Computed values

| compound | symmetry | system | experiment | method | remark | result |
|---|---|---|---|---|---|---|
| WNbS3Se | #156 | - | - | PBE+D3(BJ) | - | cell parameter a 3.252 Å; length of lattice vector c 12.22 Å |
| HfZrTi2W8 | P3m1 | - | - | DFT-PBE | - | cell parameter a 5.383 Å; length of lattice vector c 8.613 Å |
| ZnPtY | #107 | Cu_Zn defect, 11.1% Cu | - | DFT-PBEsol | - | cell parameter a 3.524 Å; length of lattice vector c 8.947 Å; average nearest-neighbor distance at the 14-coordinate dopant site 3.101 Å; ΔV_atom/V_atom -0.494 % |
| orthorhombic dicobalt carbide | #58 | N_C defect, under +3.6% of biaxial strain in the (001) plane, 12.5% N | - | DFT-PBE | - | cell parameter a 4.516 Å; length of lattice vector b 4.519 Å; length of lattice vector c 2.790 Å; average nearest-neighbor distance at the 6-coordinate dopant site 1.901 Å; ΔV_atom/V_atom 0.052 % |
| Ti2CN | #166 | O_N defect, 1 in 7 | - | DFT-r2SCAN | - | cell parameter a 3.023 Å; length of lattice vector c 14.89 Å; average nearest-neighbor distance at the 6-coordinate dopant site 2.205 Å; ΔV_atom/V_atom 0.253 % |
| SnGeSSe | #160 | - | - | DFT-PBEsol | - | cell parameter a 3.982 Å; length of lattice vector c 19.91 Å |
| SiGeC2 | P-4m2 | - | - | DFT-r2SCAN | - | cell parameter a 3.156 Å; length of lattice vector c 8.920 Å |
| CaO (calcium oxide) | - | - | a = 4.81 Å (face-centred cubic), density = 3.35 g/cm³ (theoretical density) | DFT-PBEsol | - | cell parameter a 4.776 Å; ρ_calc 3.419 g/cm^3; mean NN distance 2.388 Å; min. internuclear distance 2.388 Å |
| BiSb3Se2Te4 | - | sheet | - | DFT-PBEsol | - | cell parameter a 4.183 Å; length of lattice vector b 7.257 Å; mean NN distance 2.969 Å; vertical height h between the lowest and highest atoms 7.091 Å; average distance between Te and its 3 nearest neighbours 2.981 Å |
| NbC (niobium carbide) | #194 | - | NbC (face-centred cubic, Fm-3m): density = 7.85 g/cm³ | DFT-PBE | - | cell parameter a 3.712 Å; length of lattice vector c 4.429 Å; ρ_calc 6.593 g/cm^3; mean NN distance 2.143 Å; min. internuclear distance 2.143 Å |
| HfTaC2 | P4/mmm | O substituting for C (next to 2 Hf and 4 Ta), 1 in 16 | - | DFT-r2SCAN | - | cell parameter a 3.226 Å; length of lattice vector c 4.513 Å; average nearest-neighbor distance at the 6-coordinate dopant site 2.389 Å; ΔV_atom/V_atom 0.269 % |
| Hf2SSe3 | #164 | - | - | r2SCAN+D3(BJ) | - | cell parameter a 7.420 Å; length of lattice vector c 6.147 Å |
| SnGe2N4 | #11 | - | - | DFT-PBE | - | cell parameter a 8.368 Å; length of lattice vector b 3.227 Å; length of lattice vector c 8.429 Å; ρ_calc 5.349 g/cm^3; mean NN distance 1.887 Å; β (conventional cell) 119.2 deg |
| Al6NbTa | #12 | - | - | DFT-PBE | - | cell parameter a 9.428 Å; length of lattice vector b 3.856 Å; length of lattice vector c 7.713 Å |
| GaTlZnO4 | #160 | - | - | DFT-PBEsol | - | cell parameter a 3.385 Å; length of lattice vector c 25.98 Å |
| Al2Ga2PAs3 | #160 | Ge_Ga defect (next to 3 As and 1 P), 1 in 8 | - | DFT (LDA) | - | cell parameter a 3.951 Å; length of lattice vector c 38.45 Å; average nearest-neighbor distance at the 4-coordinate dopant site 2.435 Å; ΔV_atom/V_atom 0.613 % |
| AlInPSb | #160 | - | - | DFT-PBE | - | cell parameter a 4.312 Å; length of lattice vector c 20.99 Å |
| Mo2NbTi | #44 | - | - | DFT-PBEsol | - | cell parameter a 3.156 Å; length of lattice vector b 4.422 Å; length of lattice vector c 9.099 Å; ρ_calc 8.699 g/cm^3; mean NN distance 2.692 Å; min. internuclear distance 2.664 Å |
| rokühnite (H4FeO2Cl2) | - | - | a = 7.352, b = 8.561, c = 3.637 Å (298 K, X-ray powder diffraction, on the paper's own axes) | DFT-PBE | doubtful | cell parameter a 8.361 Å |
| Al2CoRu | #166 | Sn_Al defect (next to 2 Co and 6 Ru), 25% Sn | - | DFT-r2SCAN | - | cell parameter a 4.204 Å; length of lattice vector c 20.74 Å; average nearest-neighbor distance at the 8-coordinate dopant site 2.625 Å; ΔV_atom/V_atom 7.202 % |
| Sn2Si3 | C2/m | In substituting for Sn (next to 3 Si and 1 Sn), 12.5% In | - | DFT-r2SCAN | - | cell parameter a 21.46 Å; length of lattice vector b 4.129 Å; length of lattice vector c 5.935 Å; average nearest-neighbor distance at the 4-coordinate dopant site 2.641 Å; ΔV_atom/V_atom -0.103 % |
| GaAlP2 | P-4m2 | In substituting for Al, 1 in 8 | - | DFT-PBE | - | cell parameter a 3.912 Å; length of lattice vector c 5.533 Å; average nearest-neighbor distance at the 4-coordinate dopant site 2.533 Å; ΔV_atom/V_atom 1.500 % |
| Rh3Pb2S2 | R-3m | Cl substituting for S, 1 in 8 | - | DFT-r2SCAN | - | cell parameter a 5.770 Å; length of lattice vector c 14.00 Å; average nearest-neighbor distance at the 3-coordinate dopant site 2.474 Å; ΔV_atom/V_atom 0.786 % |
| PtTaSi2 | #31 | - | - | DFT-PBEsol | - | cell parameter a 3.497 Å; length of lattice vector b 5.619 Å; length of lattice vector c 6.337 Å; ρ_calc 11.53 g/cm^3; mean NN distance 2.534 Å; min. internuclear distance 2.502 Å |
| Bi2SO5 | #39 | Sn_Bi defect (8-fold site), 1 in 8 | - | PBE+D3(BJ) | - | cell parameter a 11.31 Å; length of lattice vector b 16.27 Å; length of lattice vector c 5.488 Å; average nearest-neighbor distance at the 8-coordinate dopant site 2.564 Å; ΔV_atom/V_atom 0.185 % |
| MgCd4ZnS6 | P3m1 | Ag substituting for Cd (site 3 of 4), 1 in 16 | - | DFT-PBEsol | - | cell parameter a 4.031 Å; length of lattice vector c 19.92 Å; average nearest-neighbor distance at the 4-coordinate dopant site 2.469 Å; ΔV_atom/V_atom -0.517 % |
| ZnMgGe2O6 | #146 | - | - | DFT-PBEsol | - | cell parameter a 4.971 Å; length of lattice vector c 13.83 Å; ρ_calc 5.571 g/cm^3; mean NN distance 1.903 Å; average distance between Ge and its 6 nearest neighbours 1.913 Å |
| MoHfCN | #156 | O_N defect, 1 in 9 | - | DFT-r2SCAN | - | cell parameter a 2.988 Å; length of lattice vector c 5.773 Å; average nearest-neighbor distance at the 6-coordinate dopant site 2.279 Å; ΔV_atom/V_atom 0.163 % |
| AlIn2As3 | #156 | - | - | DFT-PBE | - | cell parameter a 4.259 Å; length of lattice vector c 10.44 Å; ρ_calc 4.873 g/cm^3; mean NN distance 2.571 Å; min. internuclear distance 2.475 Å |
| Si5GeN8 | #82 | - | - | DFT-r2SCAN | - | cell parameter a 6.489 Å; length of lattice vector c 6.532 Å |
| β-lithium phosphate | - | Si_P defect, 1 in 4 | - | DFT-PBE | - | cell parameter a 6.162 Å; length of lattice vector b 5.317 Å; length of lattice vector c 4.911 Å; average nearest-neighbor distance at the 4-coordinate dopant site 1.644 Å; ΔV_atom/V_atom 1.294 % |
| W2GeSi3 | #39 | - | - | DFT (LDA) | - | cell parameter a 9.086 Å; length of lattice vector b 4.544 Å; length of lattice vector c 7.865 Å |